Benchmark for Zr2Al3 (Fdd2)

### Formation energy
| source | value | notes |
|---|---|---|
| r2SCAN+D3(BJ)+SOC | -0.585 eV/atom | calculated |
| BEEF-vdW | -0.531 eV/atom | calculated |
| DFT-r2SCAN | -0.573 eV/atom | calculated |
| MACE-MPA-0 (machine-learned potential) | -0.515 eV/atom | calculated |
| DFT-HSE06 | -0.6 eV/atom | calculated |
| PET-OMAD-S (machine-learned potential) | -0.523 eV/atom | calculated |
| PET-OMat-S (machine-learned potential) | -0.534 eV/atom | calculated |
| DFT-PBEsol | -0.528 eV/atom | calculated |
| r2SCAN+rVV10 | -0.571 eV/atom | calculated |
| experiment | -298 kJ/mol, or -0.6177 eV/atom | formation enthalpy, orthorhombic Al3Zr2 type (oF40), 298 K, solution calorimetry in liquid Al |
| experiment | -270 kJ/mol, or -0.57 eV/atom | formation enthalpy, Knudsen effusion |

### Melting point
| source | value | notes |
|---|---|---|
| PET-MAD corrected by r2SCAN, by thermodynamic integration | 1952 K | calculated |
| experiment | 1595 °C, or 1868 K | incongruent |

### Density
| source | value | notes |
|---|---|---|
| DFT-r2SCAN | 4.7 g/cm³ | calculated |
| r2SCAN+rVV10 | 4.72 g/cm³ | calculated |
| experiment | 4.7 g/cm³ | X-ray density |